Simulation summary

Within GGA-PBE, Mg₂O₆SiSn (space group R3, #146) (-1.5% biaxial strain in the (0001) plane) is found to have a static ε_r of 10.5.

SnTe₂Zn (space group R3̄m, #166) was studied in GGA-PBEsol, where its density of states within about 0.2 eV of the Fermi energy equals 0.293 states/eV per atom, its mean carrier speed at the Fermi energy equals 7.252 10⁵ m/s, its VRH shear modulus G equals 22.08 GPa, its VRH Young's modulus equals 58.23 GPa, its C11 equals 78.52 GPa and its C12 equals 38.51 GPa.

CaFeH3 (space group Pm-3m) was studied in SevenNet-l3i5 (machine-learned potential), where its ΔE_f equals -0.30 eV atom⁻¹.

Within vdW-DF-cx, Sc3La (space group Fm-3m) is found to have a ΔE_f of 0.09 eV atom⁻¹.

Ti2CS2 (space group I4/mmm) (at 6 GPa) was studied in r2SCAN+rVV10 (remark: doubtful), where its density of states within about 0.2 eV of the Fermi energy equals 0.259 states/eV per atom.

Experiment gives CdSe2Zn (alloy, F-43m) at ambient pressure a band gap of 2.1 eV (experimental value quoted from Adachi's 2009 compilation). Within GGA-PBE, CdSe₂Zn (space group P3m1, #156) (at 4 GPa) is found to have a calculated E_g of 0.91 eV.

When unstrained AlH3 (R-3c) is measured, the optical gap is 3.72 eV (powder, UV-vis diffuse reflectance absorption edge). Within GGA-PBEsol, γ-AlH₃ (-4.5% biaxial strain in the (010) plane, other dimensions held) is found to have a calculated E_g of 3.13 eV.

Ga₂NP (space group P3m1, #156) (+2.4% uniaxial strain along [0001]) was studied in LDA, where its density of states within about 0.2 eV of the Fermi energy equals 0.095 states/eV per atom, its energy relative to the unstrained structure equals 6.216 meV/atom and its axial stress under uniaxial loading (tensile positive) equals 5.409 GPa.

Cs4LiFeBr8 (space group P4/mmm) (+3% biaxial strain in the (001) plane) was studied in GGA-PBEsol, where its average volume per atom equals 44.1 A^3/atom.

hcp Li (+1.8% shear strain between [11-20] and [1-100]) was studied in GGA-PBE, where its lowest optical phonon frequency at Γ (imaginary shown as negative) equals 116.9 1/cm.

Within GGA-PBE, Ge₃N₈Sn₃ (space group P6̄, #174) is found to have an average volume per atom of 14.7 A^3/atom.

Within RPBE+SOC, a 2D sheet of NbSSe (+1.5% uniaxial strain in its plane, at right angles to a shortest lattice vector, other dimensions held) (remark: doubtful) is found to have a WF of 5.55 eV.

AuCoGeSi (space group Pmn2₁, #31) was studied in GGA-PBEsol, where its cell length a equals 3.571 Å, its unit-cell parameter b equals 5.481 Å, its c equals 5.979 Å, its crystal density equals 10.12 g/cm³, its mean nearest-neighbour distance equals 2.372 Å and its shortest Au–neighbor distance in the first coordination shell equals 2.365 Å.

InN₂Y (space group P4/mmm, #123) (+2% biaxial strain in the (001) plane) was studied in GGA-PBE, where its density of states at the Fermi level equals 0.039 states/eV per atom, its energy relative to the unstrained structure equals 9.048 meV/atom and its average in-plane stress (tensile positive) equals 5.097 GPa.

Within HSE, AlBi₂O₆Sc (space group R3̄, #148) is found to have a calculated E_g of 3.85 eV.

AuC₂GaO₆ (space group R3̄, #148) was studied in PET-OMat-S (machine-learned potential), where its C11 equals 163.8 GPa, its C12 equals 82.74 GPa, its C13 equals 59.84 GPa, its C33 equals 104.3 GPa and its C44 equals -10.04 GPa.